| Compound | Symmetry | System | Functional | Volume per atom [Å3/atom] | experiment |
|---|---|---|---|---|---|
| BeCd2Te3 | P3m1, no. 156 | - | DFT-PBEsol | 30 | - |
| alpha-Si3N4 | - | +2.4% uniaxial strain along [0001] | GFN1-xTB (tight binding) | 12 | unstrained Si3N4 (P31c): volume 10.49 Å³/atom (diffraction) |
| TaVO5 | P21/m | - | DFT-PBEsol | 13 | TaVO5 (Pnma): volume 16.19 Å³/atom (diffraction) |
| CdGeS2 | I4/mcm | +1.5% uniaxial strain along [001] | PBE+D3(BJ) | 25 | - |
| CuCo2S4 | Fd-3m, no. 227 | at 10 GPa | CHGNet 0.3.0 (machine-learned potential) | 14 | CuCo2S4 (Fd-3m) at ambient pressure: volume 15.14 Å³/atom (diffraction) |
| CuZn2O3 | P3m1 | P3m1 order with 33% unlike pairs | SevenNet-0 (machine-learned potential) | 12 | - |
| Ga5P2As2Sb | Cm | - | DFT-PBEsol | 23 | - |
| CuO | P42/mmc | +4.5% biaxial strain in the (100) plane | SevenNet-0 (machine-learned potential) | 12 | unstrained CuO (C2/c): volume 10.13 Å³/atom (diffraction) |
| ordered Sc0.5Al0.5N | P3m1, no. 156 | at 6 GPa | DFT-PBE | 12 | - |
| SnSSe | P-3m1, no. 164 | - | rev-vdW-DF2 | 25 | - |
| K4Li2AsP | Amm2, no. 38 | +1.5% biaxial strain in the (001) plane | PET-OMAD-S+D3(BJ) (machine-learned potential) | 27 | - |
| TaGe | F-43m | - | r2SCAN+rVV10 | 25 | - |